Q: What does PBE give for B2 YZn in Pm-3m?
A: The lattice constant a is 3.579 Å, the density is 5.588 g/cm³, the mean distance to the nearest neighbour is 3.100 Å and the mean distance from Zn to its 8 nearest neighbours is 3.100 Å.
Measurements on it find a = 3.577 Å (CsCl type, 298 K).

Task: estimate the PBE result for TaSi3C4 in P3m1, trigonal.
Answer: lattice constant a 3.164 Å and lattice constant c 10.62 Å

Q: What does PBE give for trigonal dititanium carbide in R-3m, rhombohedral?
A: The lattice constant a is 3.084 Å, the lattice constant c is 14.46 Å, the density is 4.507 g/cm³, the mean distance to the nearest neighbour is 2.115 Å and the shortest distance between two atoms is 2.115 Å.

Q: What does r²SCAN give for RuNi in R-3m?
A: The lattice constant a is 2.601 Å, the lattice constant c is 12.50 Å, the density is 10.87 g/cm³, the mean distance to the nearest neighbour is 2.568 Å and the shortest distance between two atoms is 2.568 Å.

Task: estimate the PBE result for the Cd_Al defect (site 1 of 4) in Al7PAs6 in Cm, monoclinic (sublattice concentration 1/14).
Answer: lattice constant a 7.011 Å, lattice constant c 4.038 Å, mean distance from the doped site to its 4 nearest neighbours 2.593 Å and change in volume per atom 1.431 %

Task: estimate the LDA result for Si substituting for Al in AgAl in P-6m2 (under -0.8% of biaxial strain in the (0001) plane, 8.33% Si).
Answer: lattice constant a 2.874 Å, lattice constant c 4.366 Å, mean distance from the doped site to its 12 nearest neighbours 2.804 Å and change in volume per atom 0.084 %

Task: estimate the r²SCAN result for the Ge_C defect in Sr2Sc2CAs2 in P-6m2, hexagonal (sublattice concentration 1/4).
Answer: lattice constant a 4.125 Å, lattice constant c 12.77 Å, mean distance from the doped site to its 3 nearest neighbours 2.715 Å and change in volume per atom 4.830 %

Task: estimate the PBEsol result for BaCd2Sb2 in P-3m1, trigonal.
Answer: lattice constant a 4.760 Å, lattice constant c 7.976 Å, density 6.425 g/cm³, mean distance to the nearest neighbour 2.988 Å and shortest distance between two atoms 2.870 Å
In the lab, BaCd2Sb2 (P-3m1) shows a = 4.77, c = 8.08 Å (single crystal, single-crystal X-ray diffraction).

Q: What does PBEsol give for PbCdSSe in R3m, rhombohedral?
A: The lattice constant a is 4.095 Å and the lattice constant c is 22.94 Å.

Q: What does r²SCAN give for K substituting for Rb in RbCOF3 in P21/c (1 in 8)?
A: The lattice constant a is 5.689 Å, the lattice constant b is 7.304 Å, the lattice constant c is 8.812 Å, the mean distance from the doped site to its 15 nearest neighbours is 3.113 Å and the change in volume per atom is -1.431 %.

Task: estimate the PBE result for Hf substituting for Ti (next to 4 Li and 8 Ti) in Ti2AgLi in P4mm (25% Hf).
Answer: lattice constant a 2.956 Å, lattice constant c 8.304 Å, mean distance from the doped site to its 12 nearest neighbours 3.013 Å and change in volume per atom 4.146 %

Task: estimate the PBE result for Ge2Si in P3m1, trigonal.
Answer: lattice constant a 3.995 Å and lattice constant c 9.781 Å